Computed values

| formula | symmetry | system | functional | result | measured |
|---|---|---|---|---|---|
| RhSbSe | P2$_1$3 | - | G0W0 with spin-orbit coupling | calculated E$_{gap}$ 1.3 eV | - |
| Mo$_4$Te$_3$ | P4/nmm | - | r²SCAN+rVV10 | ΔH$_f$ 0.1 eV atom⁻¹ | - |
| MoSn$_3$O$_6$ | P2$_1$ | - | r²SCAN+rVV10 | volume 16 A^3/atom | - |
| Cr4Se3S3 | Cmc21 | - | r²SCAN+rVV10 | volume 18 A^3/atom | - |
| InCuSiSe$_4$ | I-4 | - | r2SCAN | G 21 GPa; Young's modulus (Y) 53 GPa | - |
| Rh$_2$Cu$_3$CaGe$_2$O$_{12}$ | Pn-3 | - | r2SCAN | calculated E$_{gap}$ 0.0 eV | - |
| Ga2O | P-1 | - | r2SCAN | volume 16 A^3/atom | - |
| As$_2$PoSe$_2$ | R-3m | (01-12) surface | r²SCAN+D4 | vacuum work function 4.6 eV | - |
| WNiO$_4$ | I4$_1$md | - | r²SCAN+U | calculated E$_{gap}$ 2.7 eV | WNiO4 (monoclinic wolframite, P2/c): band gap 3.0 eV (powder, 300 K, optical absorption) |
| BeZn$_2$Te$_3$ | P3$_1$ | - | r²SCAN+rVV10 | ρ$_{calc}$ 5.52 g/cm^3; E$_{compound}$ − E$_{competing}$ phases 8 meV per atom; cohesive energy 2.95 eV atom⁻¹ | - |
| NiCrSi$_2$ | R3 | - | r2SCAN | volume 12 A^3/atom | - |
| Be$_4$LiBN$_4$ | Pmmn | (121) surface | r2SCAN | surface energy σ 0.9 J/m2 | - |